crystal	symmetry	functional	result	lab value
barium pentafluoroaluminate (BaAlF₅)	P2₁/m, monoclinic	r²SCAN	shear modulus 23 GPa; E 60 GPa	-
Cr₂VSi	Fm3̄m, cubic	r²SCAN	shear modulus 132 GPa; E 321 GPa	-
V5B4S4	C2/m	GGA-PBE	shear modulus 130 GPa; E 301 GPa	-
Co₅Ti₃B₂	P4/mbm, tetragonal	GGA-PBE	shear modulus 119 GPa; E 303 GPa	-
PbAgCa	P6̄m2, hexagonal	r²SCAN	shear modulus 28 GPa; E 71 GPa	-
RuKCs₂F₆	Fm3̄m, cubic	r²SCAN	shear modulus 19 GPa; E 48 GPa	-
Tl2Hg2CdTe4	C2/c	r2SCAN+rVV10	shear modulus 12.5 GPa; E 32 GPa	-
CdAgHf₂	P4/nmm, tetragonal	r²SCAN	shear modulus 51 GPa; E 132 GPa	-
AuAgBaTe₂	Pnma, orthorhombic	r2SCAN+rVV10	shear modulus 17 GPa	-
cubic Laves phase Rh₂Y	-	r²SCAN	shear modulus 66 GPa; E 175 GPa	-
tellurantimony (antimony telluride)	-	r2SCAN+rVV10	shear modulus 20 GPa; E 50 GPa	shear modulus 18 GPa (polycrystal, 300 K, resonant ultrasound), Young's modulus 45 GPa (polycrystal, 300 K, resonant ultrasound)
antiperovskite PbYb₃O	-	r2SCAN+rVV10	shear modulus 51.6 GPa; E 124 GPa	-